{"formula": "La4BiSbSe2", "sg": "P2/m", "xc": "DFT (r2SCAN)", "DOS within ~0.2 eV of EF [states/eV per atom]": 0.462, "G_VRH [GPa]": 34.14, "Hill Young's modulus EH [GPa]": 86.32, "Poisson's ratio (Hill)": 0.265, "polycrystalline P-wave velocity [km s⁻¹]": 3.980, "isotropic aggregate VS [km s⁻¹]": 2.252}
{"formula": "Ni2Co5Cu", "sg": "Cmmm", "xc": "MS-B86bl", "DOS within ~0.2 eV of EF [states/eV per atom]": 0.844, "degree of spin polarisation around EF [%]": -65.68, "largest on-site spin moment [μ_B]": 1.838}
{"formula": "Hf2NbSi2Ge", "sg": "Cmmm", "xc": "DFT (r2SCAN)", "remark": "doubtful", "DOS within ~0.2 eV of EF [states/eV per atom]": 0.451}
{"formula": "V8Ta", "sg": "I4/mmm", "case": "under biaxial strain of +1.5% in the (001) plane", "xc": "DFT (r2SCAN)", "DOS within ~0.2 eV of EF [states/eV per atom]": 1.562, "mean in-plane normal stress in the tension-positive convention [GPa]": 3.962}
{"formula": "Rb2UBr6", "sg": "Fm-3m", "case": "(001)-plane biaxial strain: +4.5%, cell clamped out of plane", "xc": "v2-sregTM", "remark": "doubtful", "DOS within ~0.2 eV of EF [states/eV per atom]": 1.022, "degree of spin polarisation around EF [%]": 100}
{"formula": "Fe2PtAu3Ir2", "sg": "Pmmm", "case": "under biaxial strain of -0.8% in the (010) plane", "xc": "DFT-PBEsol", "DOS within ~0.2 eV of EF [states/eV per atom]": 1.013, "degree of spin polarisation around EF [%]": -48.90, "largest on-site spin moment [μ_B]": 3.143, "strain energy [meV per atom]": 1.590, "mean in-plane normal stress in the tension-positive convention [GPa]": -2.091}
{"formula": "Hf2Si", "sg": "I4/mcm", "case": "[100] axis strained uniaxially by -3%", "xc": "hybrid DFT (HSE06)", "DOS within ~0.2 eV of EF [states/eV per atom]": 0.281}
{"formula": "NbSe", "sg": "P63/mmc", "case": "at the lattice parameters of NbS", "xc": "DFT (r2SCAN)", "DOS within ~0.2 eV of EF [states/eV per atom]": 0.598, "mean Fermi velocity ⟨vF⟩ [10⁵ m/s]": 5.609, "G_VRH [GPa]": 118.1, "Hill Young's modulus EH [GPa]": 310.0, "stiffness matrix element C11 [GPa]": 333.7, "stiffness matrix element C12 [GPa]": 209.8}
{"formula": "Sn3CuO4", "sg": "Amm2", "xc": "DFT (LDA)", "DOS within ~0.2 eV of EF [states/eV per atom]": 0.231}
{"formula": "ZrPd2Cu", "sg": "I4/mmm", "case": "under biaxial strain of -4.5% in the (110) plane", "xc": "DFT (LDA)", "DOS within ~0.2 eV of EF [states/eV per atom]": 0.420, "mean Fermi velocity ⟨vF⟩ [10⁵ m/s]": 4.692}
{"formula": "V5CoSi2", "sg": "P-4m2", "case": "[110] axis strained uniaxially by +3.6%", "xc": "DFT (LDA)", "DOS within ~0.2 eV of EF [states/eV per atom]": 0.789}
{"formula": "V2CrMn3", "sg": "R-3m", "xc": "DFT (r2SCAN)", "DOS within ~0.2 eV of EF [states/eV per atom]": 1.583, "G_VRH [GPa]": 72.85, "Hill Young's modulus EH [GPa]": 200.0, "stiffness matrix element C11 [GPa]": 386.9, "stiffness matrix element C12 [GPa]": 204.2, "stiffness matrix element C13 [GPa]": 192.3}
{"formula": "Ru2NiAl4", "sg": "R-3m", "xc": "hybrid DFT (HSE06)", "DOS within ~0.2 eV of EF [states/eV per atom]": 0.252}
{"formula": "Heusler TaCo2Al", "case": "under biaxial strain of -1% in the (110) plane", "expt.": "unstrained TaCo2Al (Fm-3m): ordered moment 0.75 μB (for Co)", "xc": "vdW-DF-cx", "DOS within ~0.2 eV of EF [states/eV per atom]": 0.697, "mean Fermi velocity ⟨vF⟩ [10⁵ m/s]": 2.417, "degree of spin polarisation around EF [%]": -1.53, "largest on-site spin moment [μ_B]": 0.791}
{"formula": "WMoRuCu", "sg": "Pmm2", "xc": "hybrid DFT (HSE06)", "DOS within ~0.2 eV of EF [states/eV per atom]": 0.514, "mean Fermi velocity ⟨vF⟩ [10⁵ m/s]": 5.725}
{"formula": "Ca3Ag2Ga", "sg": "P4/mmm", "xc": "DFT (LDA)", "DOS within ~0.2 eV of EF [states/eV per atom]": 0.590}
{"formula": "Y3PdNiCuSi3", "sg": "P-6", "case": "under biaxial strain of +2.4% in the (0001) plane", "xc": "DFT (r2SCAN)", "DOS within ~0.2 eV of EF [states/eV per atom]": 0.295, "strain energy [meV per atom]": 9.553, "mean in-plane normal stress in the tension-positive convention [GPa]": 3.576}
{"formula": "NbCrMo6", "sg": "P4/mmm", "xc": "DFT-PBEsol", "DOS within ~0.2 eV of EF [states/eV per atom]": 0.589}
{"formula": "Cu5AgSe", "sg": "P4/mmm", "xc": "hybrid DFT (HSE06)", "DOS within ~0.2 eV of EF [states/eV per atom]": 0.207}
{"formula": "Ba3BiO", "sg": "Pm-3m", "xc": "DFT (r2SCAN)", "DOS within ~0.2 eV of EF [states/eV per atom]": 0.522}
{"formula": "A-Ce2O3", "case": "under biaxial strain of -4.5% in the (11-20) plane", "xc": "rVV10+SOC", "DOS within ~0.2 eV of EF [states/eV per atom]": 1.587, "largest on-site spin moment [μ_B]": 0.863, "largest magnitude of the atomic orbital moment μL [μ_B]": 0.525}
{"formula": "PtIrNi2Al4", "sg": "Pmm2", "xc": "DFT-PBEsol", "DOS within ~0.2 eV of EF [states/eV per atom]": 0.342}
{"formula": "Gd2Co2B3C", "sg": "P1", "case": "at 6 GPa", "xc": "hybrid DFT (HSE06)", "DOS within ~0.2 eV of EF [states/eV per atom]": 0.218, "degree of spin polarisation around EF [%]": 5.85, "largest on-site spin moment [μ_B]": 7.027}
{"formula": "SrCu4Ge3", "sg": "P4/mmm", "xc": "DFT (r2SCAN)", "DOS within ~0.2 eV of EF [states/eV per atom]": 0.383}
{"formula": "CoNi2Al", "sg": "P4/mmm", "xc": "AM05", "DOS within ~0.2 eV of EF [states/eV per atom]": 1.133, "mean Fermi velocity ⟨vF⟩ [10⁵ m/s]": 2.085, "degree of spin polarisation around EF [%]": -56.58, "largest on-site spin moment [μ_B]": 1.020}
{"formula": "A15 V3Al", "case": "under biaxial strain of +0.5% in the (001) plane", "xc": "MS2", "DOS within ~0.2 eV of EF [states/eV per atom]": 1.719}
{"formula": "ZrSeTe", "sg": "P3m1", "case": "under biaxial strain of -2.4% in the (0001) plane", "xc": "hybrid DFT (HSE06)", "DOS within ~0.2 eV of EF [states/eV per atom]": 0.166}
{"formula": "PuGa", "sg": "R-3m", "xc": "hybrid DFT (HSE06)", "remark": "not the ground state", "DOS within ~0.2 eV of EF [states/eV per atom]": 0.483, "degree of spin polarisation around EF [%]": -12.60, "largest on-site spin moment [μ_B]": 4.414}
{"formula": "NaDyO2", "sg": "R-3m", "xc": "DFT-PBEsol", "remark": "doubtful: the average over energy may be far from the value at the Fermi level itself, and can even change the other way", "DOS within ~0.2 eV of EF [states/eV per atom]": 1.217}
{"formula": "Pt2Mo-type VNi2", "sg": "Immm", "case": "+3% shear strain between [010] and [100]", "xc": "WC", "DOS within ~0.2 eV of EF [states/eV per atom]": 0.853, "mean Fermi velocity ⟨vF⟩ [10⁵ m/s]": 3.485, "strain energy [meV per atom]": 4.662, "shear stress [GPa]": 4.441}
{"formula": "NbNi2", "sg": "I4/mmm", "xc": "DFT-PBEsol", "DOS within ~0.2 eV of EF [states/eV per atom]": 0.574, "mean Fermi velocity ⟨vF⟩ [10⁵ m/s]": 3.478, "G_VRH [GPa]": 68.95, "Hill Young's modulus EH [GPa]": 187.4, "stiffness matrix element C11 [GPa]": 265.7, "stiffness matrix element C12 [GPa]": 229.6}
{"formula": "MnFeCoNi5", "sg": "P4/mmm", "xc": "EV93", "DOS within ~0.2 eV of EF [states/eV per atom]": 0.702, "degree of spin polarisation around EF [%]": -43.70, "largest on-site spin moment [μ_B]": 3.302}